DFT results

We ran HSE06 hybrid DFT on Y3Si5N9O (space group Pbcm) and found that its lattice constant a is 4.966 Å, its b-axis length is 16.13 Å, its unit-cell parameter c is 10.65 Å, its ρ is 4.278 g/cm^3 and its mean nearest-neighbour distance is 1.810 Å. Measurements on it find a = 4.97, b = 16.119, c = 10.628 Å (150 K, diffraction, on the paper's own axes). When C4H7BrINS2 (space group Cc) (at 12 GPa) is calculated with r2SCAN+D3(BJ), the lattice constant a is 13.48 Å, the b-axis length is 5.494 Å, the unit-cell parameter c is 10.70 Å, the ρ is 3.499 g/cm^3, the mean nearest-neighbour distance is 1.357 Å and the d_min(H–first shell) is 1.074 Å. In experiments on C4H7BrINS2 (Cc), a = 15.687, b = 5.807, c = 12.675 Å (293 K, X-ray diffraction, on the paper's own axes). We ran r2SCAN meta-GGA on ordered MgSn0.5Si0.5N2 (space group I-4, tetragonal) (-1.5% biaxial strain parallel to (001)) and found that its lattice constant a is 4.631 Å, its unit-cell parameter c is 8.986 Å, its ρ is 4.333 g/cm^3, its mean nearest-neighbour distance is 1.876 Å, its d_min(Mg–first shell) is 2.063 Å and its largest Mg–ligand distance in the first coordination shell is 2.097 Å. When InGa6N4As3 (space group R3m, rhombohedral) (-0.5% biaxial strain parallel to (0001)) is calculated with r2SCAN meta-GGA, the lattice constant a is 3.564 Å, the unit-cell parameter c is 62.60 Å, the ρ is 5.888 g/cm^3, the mean nearest-neighbour distance is 2.067 Å, the d_min(As–first shell) is 2.325 Å and the largest As–ligand distance in the first coordination shell is 2.624 Å. We ran HSE06+D3 on In5GaSe6 (space group Cm, monoclinic) (+1% biaxial strain parallel to (001)) and found that its lattice constant a is 20.92 Å, its b-axis length is 4.017 Å, its unit-cell parameter c is 8.772 Å, its ρ is 5.225 g/cm^3, its mean nearest-neighbour distance is 2.601 Å and its d_min(Se–first shell) is 2.470 Å. When CoNiV4Se8 (space group P-1) is calculated with r2SCAN meta-GGA, the lattice constant a is 6.639 Å, the b-axis length is 6.776 Å, the unit-cell parameter c is 6.786 Å, the ρ is 6.646 g/cm^3, the mean nearest-neighbour distance is 2.425 Å and the d_min(Ni–first shell) is 2.447 Å. We ran r2SCAN meta-GGA on ordered In0.4Ga0.6As0.6Sb0.4 (space group R3m, rhombohedral) and found that its lattice constant a is 4.265 Å, its unit-cell parameter c is 52.48 Å, its ρ is 5.466 g/cm^3, its mean nearest-neighbour distance is 2.561 Å, its d_min(Sb–first shell) is 2.632 Å and its largest Sb–ligand distance in the first coordination shell is 2.803 Å. We ran DFT (PBEsol) on IrCo2Ni8 (space group C2/m, monoclinic) (-1% uniaxial strain parallel to [010]) and found that its lattice constant a is 12.72 Å, its b-axis length is 3.458 Å, its unit-cell parameter c is 5.562 Å, its ρ is 10.96 g/cm^3, its mean nearest-neighbour distance is 2.436 Å and its d_min(Ni–first shell) is 2.420 Å. We ran HSE06+D3 on C2H6Cl5SeTa (space group Cmc21, orthorhombic) (at 0.5 GPa) and found that its lattice constant a is 8.039 Å, its b-axis length is 11.93 Å, its unit-cell parameter c is 10.72 Å, its ρ is 3.020 g/cm^3, its mean nearest-neighbour distance is 1.631 Å and its d_min(H–first shell) is 1.085 Å. When NbW2Mo3Co7 (space group R3m, rhombohedral) (-1.2% biaxial strain parallel to (0001)) is calculated with r2SCAN meta-GGA, the lattice constant a is 4.706 Å, the unit-cell parameter c is 26.00 Å, the ρ is 11.60 g/cm^3, the mean nearest-neighbour distance is 2.477 Å, the d_min(Mo–first shell) is 2.677 Å and the largest Mo–ligand distance in the first coordination shell is 3.028 Å. When Ga3Al2N4P (space group R3m, rhombohedral) (+1.2% uniaxial strain parallel to [0001]) is calculated with r2SCAN meta-GGA, the lattice constant a is 3.252 Å, the unit-cell parameter c is 41.24 Å, the ρ is 4.617 g/cm^3, the mean nearest-neighbour distance is 1.967 Å, the d_min(Ga–first shell) is 1.952 Å and the largest Ga–ligand distance in the first coordination shell is 1.989 Å. We ran r2SCAN meta-GGA on ordered Ag2Si0.5Ge0.5S3 (space group Cm, monoclinic) (at 4 GPa) and found that its lattice constant a is 7.097 Å, its b-axis length is 11.13 Å, its unit-cell parameter c is 6.145 Å, its ρ is 4.964 g/cm^3, its mean nearest-neighbour distance is 2.231 Å and its d_min(Ag–first shell) is 2.426 Å. When UAs2 (space group Pnma, orthorhombic) is calculated with DFT (PBEsol), the lattice constant a is 7.011 Å, the b-axis length is 3.821 Å, the unit-cell parameter c is 9.247 Å, the ρ is 10.40 g/cm^3 and the mean nearest-neighbour distance is 2.764 Å. We ran HSE06 hybrid DFT on ecandrewsite (ZnTiO3) (-0.5% uniaxial strain parallel to [0001]) and found that its lattice constant a is 5.078 Å, its unit-cell parameter c is 13.86 Å, its ρ is 5.189 g/cm^3, its mean nearest-neighbour distance is 1.900 Å, its d_min(O–first shell) is 1.867 Å and its largest O–ligand distance in the first coordination shell is 2.241 Å. Measurements on unstrained ZnTiO3 (R-3) find a density of 5.12 g/cm³ (298 K). Measurements on unstrained ZnTiO3 (ecandrewsite (ilmenite type), R-3) find a = 5.077, c = 13.92 Å (powder). When Fe3GaGe2 (space group P6/mmm, hexagonal) is calculated with DFT (PBEsol), the lattice constant a is 4.942 Å, the unit-cell parameter c is 3.939 Å, the ρ is 7.625 g/cm^3 and the mean nearest-neighbour distance is 2.438 Å. We ran HSE06+D3 on Kr (space group Fm-3m, cubic) (at 6 GPa) and found that its lattice constant a is 4.979 Å, its ρ is 4.508 g/cm^3, its mean nearest-neighbour distance is 3.521 Å, its d_min(Kr–first shell) is 3.521 Å, its largest Kr–ligand distance in the first coordination shell is 3.521 Å and its volume change is -43.43 %. In experiments on Kr (fcc, Fm-3m) at ambient pressure, a = 5.72 Å (58 K). In experiments on Kr (solid, Fm-3m) at ambient pressure, the density is 2.801 g/cm³ (solid at the melting point).